First-principles data

As2Te3 (R3c) (orbitals: As Te) was studied in r2SCAN+D4, where its exfoliation energy equals 16.1 meV/Å², its share of As s at the top of a free layer's filled states equals 0.00 %, its share of As p at the top of a free layer's filled states equals 10 %, its share of Te s at the top of a free layer's filled states equals 0.00 %, its share of Te p at the top of a free layer's filled states equals 88 % and its share of As s at the bottom of a free layer's empty states equals 6 %.
A (0 1 0) slab of Al1 Co1 Mn1 (Cmcm) was studied in r2SCAN meta-GGA, where its surface energy equals 1.99 J/m2.
A (1 2 0) slab of Mn1 O2 Sr1 (Pna21) was studied in r2SCAN meta-GGA (remark: perhaps lowered by a distortion), where its surface energy equals 0.73 J/m2.
Al2 Cu1 O6 Sb1 (P-1) was studied in r2SCAN+rVV10, where its density equals 5.35 g/cm³, its energy above competing phases equals 78 meV/atom and its cohesive energy equals 5.43 eV/atom.
Co3 Rh1 Si2 (P-62m) was studied in r2SCAN meta-GGA, where its volume equals 11.6 Å³/atom.
Mn1 Ni1 O3 (R3c) was studied in r2SCAN+U, where its computed band gap equals 0.47 eV. As measured, Mn1 Ni1 O3 (rhombohedral, R-3) has a band gap of 2.2 eV (nanostructure, UV-visible absorption).
N1 Zn2 (R-3m) was studied in r2SCAN meta-GGA, where its volume equals 14.8 Å³/atom.
C5H4 (I-42m) was studied in r2SCAN+rVV10, where its volume equals 6.1 Å³/atom.
Ga4 Mn1 (Im-3m) was studied in r2SCAN meta-GGA, where its density equals 6.42 g/cm³, its energy above competing phases equals -36 meV/atom, its cohesive energy equals 3.06 eV/atom and its states at Fermi level equals 0.22 per eV per atom.
Zr2GeN4 (Fddd) was studied in the learned potential PET-MAD, at its own relaxed structure and not DFT's, where its volume in a learned potential, at its own relaxed structure equals 12.42 Å³ per atom, its formation energy in a learned potential, at its own relaxed structures equals -1.175 eV per atom and its energy above rivals in a learned potential, at its own relaxed structures equals 93 meV per atom.
Within r2SCAN meta-GGA, Ag1 Ga3 Y4 (Imma) is found to have a density of 5.78 g/cm³, an energy above competing phases of 15 meV/atom, a cohesive energy of 4.12 eV/atom and a states at Fermi level of 0.66 per eV per atom.
Al1 As1 O4 (Cmmm) was studied in SCAN, where its net moment equals 0.00 μB/atom.
Mo1 O7 Zn4 (R3) was studied in r2SCAN meta-GGA, where its volume equals 17.8 Å³/atom.
Within r2SCAN+U, Cu3 Ge2 O12 Os2 (Pn-3) is found to have an energy of formation of -1.26 eV/atom.
Within r2SCAN+rVV10, Hf1 In1 Te5 Y1 (Pnma) is found to have a net moment of 0.00 μB/atom.
Within r2SCAN meta-GGA, Nb5 O7 (P4/mmm) is found to have a volume of 12.2 Å³/atom.
Fe4 Pd1 Rh1 (P3m1) (double counting: fixed, bands: r2scan, kelvin: 600) was studied in r2SCAN+DMFT at 600 K with a fixed double counting, paramagnetic, where its paramagnet's gap by DMFT equals 0.0 eV, its paramagnet's largest lasting local moment along one axis by DMFT equals 2.63 μB and its largest instantaneous local moment along one axis by DMFT equals 2.83 μB.
Within diffusion Monte Carlo on cohesion (with LDA's fixed nodes), Be13 P6 Si2 (I-43m) is found to have a cohesive energy by diffusion Monte Carlo of 3.57 eV per atom.
Within r2SCAN meta-GGA, CoZn2Si (P4/nmm) is found to have a volume of 13.8 Å³/atom.
Co1 F4 Sn1 (I4/mcm) was studied in r2SCAN+U+rVV10, where its volume equals 13.8 Å³/atom.
Fe1 Ge2 Mn1 (Pmn21) was studied in r2SCAN meta-GGA, where its net moment equals 1.20 μB/atom.
Ge1 Mn7 (Imm2) was studied in r2SCAN meta-GGA, where its shear modulus equals 57 GPa and its Young's modulus equals 131 GPa.
Within r2SCAN meta-GGA, Cu6 In1 (P4/mmm) is found to have a net moment of 0.00 μB/atom.
Ba1 K2 Te2 (P4/nmm) was studied in r2SCAN+rVV10, where its energy of formation equals -1.50 eV/atom.
Within DFT (PBEsol), C3 Mn2 V2 (R-3m) is found to have a largest atomic moment of 1.19 μB, a magnetisation of 0.00 T, a size of the spin polarisation at Fermi level of 0.00 % and a lead of parallel spins over the best other order of -8 meV per magnetic atom.
Within r2SCAN+rVV10, Mg3SiPN5 (P21) is found to have a net moment of 0.00 μB/atom.
B2 Co2 O3 Se3 (P1) was studied in r2SCAN+rVV10 (remark: the magnetic order is undecided), where its net moment equals 0.01 μB/atom.
Within r2SCAN meta-GGA, Fe5 N1 (C2221) is found to have an energy of formation of 0.00 eV/atom.
Within r2SCAN meta-GGA, Pd1 Se2 V1 (C2/m) is found to have a largest atomic moment of 1.91 μB, a magnetisation of 0.00 T, a size of the spin polarisation at Fermi level of 0.00 % and a lead of parallel spins over the best other order of -20 meV per magnetic atom.
A (2 1 1) slab of Cr3 N2 (I4/mmm) was studied in r2SCAN+rVV10, where its surface energy equals 2.55 J/m2.
Bi2 Cs1 O6 V1 (Pca21) was studied in r2SCAN+rVV10, where its volume equals 18.9 Å³/atom.
La3Au5Si2 (P-6m2) was studied in r2SCAN meta-GGA, where its net moment equals 0.00 μB/atom.